trigonal PtAuBi2 (space group P-3m1) by PET-OMat-S (machine-learned potential) → volume per atom 25.2 A^3/atom
Ru2FeAl (space group Fm-3m), +0.8% biaxial strain in the (110) plane by MACE-MPA-0 (machine-learned potential) (remark: not the ground state) → volume per atom 13.6 A^3/atom
rhombohedral ScZrP2 (space group R-3m), +1.2% uniaxial strain along [0001] by DFT (r2SCAN) → volume per atom 18.7 A^3/atom
trigonal ordered Rb0.5Na0.5PbP (space group P3m1) by hybrid DFT (HSE06) → volume per atom 30.3 A^3/atom
trigonal HfPt2S2Se4 (space group P3m1) by HSE06+D3 → volume per atom 21.9 A^3/atom
Mn3NP (space group Cmcm), no spin by hybrid DFT (HSE06) → volume per atom 9.6 A^3/atom
orthorhombic Ba3Sn2Ge2 (space group Immm) by DFT (PBEsol) → volume per atom 33.2 A^3/atom
orthorhombic ordered SnPbSe0.5Te1.5 (space group Cmmm) by DFT (PBEsol) → volume per atom 31.1 A^3/atom
Ta4CoNi3Si4 (space group Pmm2) by r²SCAN+rVV10 → volume per atom 14.9 A^3/atom
trigonal NbWZr2S8 (space group P3m1) by HSE06+D3(BJ) → volume per atom 19.2 A^3/atom
C14H8ClNO2 (space group P212121), at 1.5 GPa by SCAN+rVV10 (remark: doubtful: the cell isn't fully relaxed) → volume per atom 9.3 A^3/atom; vs experiment: C14H8ClNO2 (P212121) at ambient pressure: volume 10.99 Å³/atom (294 K, diffraction)
monoclinic ordered In1.5Ga0.5S2Te (space group Cm), at 4.5 GPa by DFT (PBEsol) → volume per atom 24.7 A^3/atom